1. tetragonal TiNbO₄ (I4₁md), (110) face, 4.7 Å thick: PBEsol+DMFT computed band gap 0.00 eV
2. Ba2UMnS6 (Fm-3m): r2SCANh (remark: doubtful) computed band gap 1.27 eV
3. orthorhombic CaPtH₄ (Immm), (100) face, 9.6 Å thick: TM computed band gap 1.52 eV
4. monoclinic Ti₂Pt₆Cu₃Ag (Cm): HSE06 hybrid DFT computed band gap 0.00 eV
5. orthorhombic Pd₅Te (Cmmm): DFT (PBEsol) computed band gap 0.00 eV [experimental value: Pd5Te (phase not stated): band gap 0 eV (a metal, no gap)]
6. tetragonal MgZr₂As₂ (P4/mbm): HSE06 hybrid DFT computed band gap 0.00 eV
7. Mg5PdAg4 (P4/mmm), (101) surface, 12.7 Å film: r2SCAN+SOC computed band gap 0.00 eV
8. trigonal CrMoCN (P3m1): r2SCAN meta-GGA computed band gap 0.00 eV
9. CsRbLi2Mo2O8 (P3): DD-r2SCANH computed band gap 8.59 eV
10. monoclinic TiSn₂TaS₈ (P2/m), 2D slab, 3 ML: optPBE-vdW computed band gap 0.00 eV
11. monoclinic CdZn₃S₂Se₂ (Cm), (010) face, 4.0 Å thick: SOGGA computed band gap 2.45 eV
12. YAsS (Pnma), (010) surface, 9.4 Å film: HSE06 hybrid DFT computed band gap 0.00 eV
13. tetragonal LaAuAgGe₂ (I4̄m2): HISS computed band gap 0.00 eV
14. monoclinic Sr₂Bi₂O₂S₃ (C2/m): SOGGA11 computed band gap 1.49 eV
15. tetragonal SrZnSb₂ (I4/mmm): HSE06 hybrid DFT computed band gap 0.00 eV
16. FrCdP (P4/nmm), (100) surface, 15.7 Å film: HSEsol+SOC computed band gap 0.65 eV
17. rhombohedral GaGeSb (R3̄m), (101̄1) face, 14.5 Å thick: HSE12 computed band gap 0.00 eV
18. Y2Cu2GeSn (P3m1), (11-20) surface, 6.5 Å film: HISS computed band gap 0.00 eV
19. tetragonal K₂CdGeS₄ (I4̄2m): B3LYP computed band gap 4.11 eV
20. Ca6Pd2Ge (P-62m), (10-10) surface, 13.4 Å film: HSE06 hybrid DFT computed band gap 0.00 eV
21. monoclinic In₃Ga₃SeTe₅ (Cm), 2D slab, 1 ML: HISS computed band gap 2.30 eV
22. orthorhombic RhGeTe (Pbca), (100) face, 9.5 Å thick: HISS computed band gap 0.60 eV
23. SrCu2As2 (P4/nmm), (100) surface, 8.5 Å film: optPBE-vdW computed band gap 0.00 eV [experimental value: bulk SrCu2As2 (I4/mmm): band gap 0 eV (a metal, no gap)]
24. tetragonal MgAu₂Bi (P4/mmm): HSE12s computed band gap 0.00 eV
25. Y2SSe2 (Immm): LDA (VWN) computed band gap 0.95 eV
26. monoclinic CeRuSn (C2/m), (010) face, 9.5 Å thick: HSE06 hybrid DFT computed band gap 0.00 eV
27. Y3Ag2Al (P4/mmm), (110) surface, 10.1 Å film: DFT-LDA computed band gap 0.00 eV
28. Ba2GaSnAs (P21/m), (010) surface, 6.9 Å film: HSE12 computed band gap 0.27 eV
29. monoclinic La₃PSe₂ (C2/m), (010) face, 6.4 Å thick: HSE12s computed band gap 0.00 eV
30. tetragonal YNi₄Sb₂ (P4₂/mnm): DFT (PBEsol) computed band gap 0.00 eV
31. orthorhombic tungsten digermanide (WGe₂) (Pnma), (001) face, 17.1 Å thick: r2SCAN meta-GGA computed band gap 0.00 eV
32. tetragonal Mg₂CdZnO₄ (I4̄2m), (100) face, 7.1 Å thick: vdW-DF2 (remark: doubtful: the gap is so narrow that the bands may be crossed or inverted) computed band gap 0.07 eV